Calculated properties

compound & symmetry & case & method & remark & result & experiment \\
\hline
Ni2In3 & P-3m1 & - & GGA-PBEsol & - & electronic density of states near the Fermi level (within about 0.2 eV) 0.333 states/eV per atom & - \\
RuRh2Al4 & Cmmm & - & GGA-PBEsol & - & calculated energy band gap 0.0 eV & - \\
SrCu2SiS4 & I-42m & - & HSE & - & calculated direct gap E_g,dir 2.555 eV & SrCu2SiS4 (P31): smallest direct gap = 3.4 eV (powder, diffuse reflectance) \\
Ca2ICl3 & Cm & - & DFT-LDA & - & calculated energy band gap 3.8 eV & - \\
Cu2YGaSe4 & I-42m & - & N12 & - & volume 24 Å^3/atom & - \\
AlB2-type ZrB2 & P6/mmm & - & optPBE-vdW & - & c-axis resistivity–mean free path product 24.29 10⁻¹⁶ Ω m² & - \\
C & R-3m & +3.6% uniaxial strain along [0001] & r2SCAN+rVV10 & doubtful: the k-mesh, or the interpolation on it, may be too coarse; without LO-TO splitting & top zone-centre optical mode 1611 cm-1 & unstrained C (diamond, Fd-3m): highest zone-centre phonon = 1332 cm⁻¹ (single crystal, Raman) \\
Zr3TiAg4In4 & P-43m & - & r²SCAN & - & E_form -0.1 eV/atom & - \\